Simulation summary

Experiment gives ZnS (P63mc) a volume of 19.81 Å³/atom (4-layer polytype, diffraction).
Q: What does PET-MAD-S 1.6+D3(BJ) (machine-learned potential) give for 4H-ZnS?
A: The mean atomic volume is 19 Å^3/atom.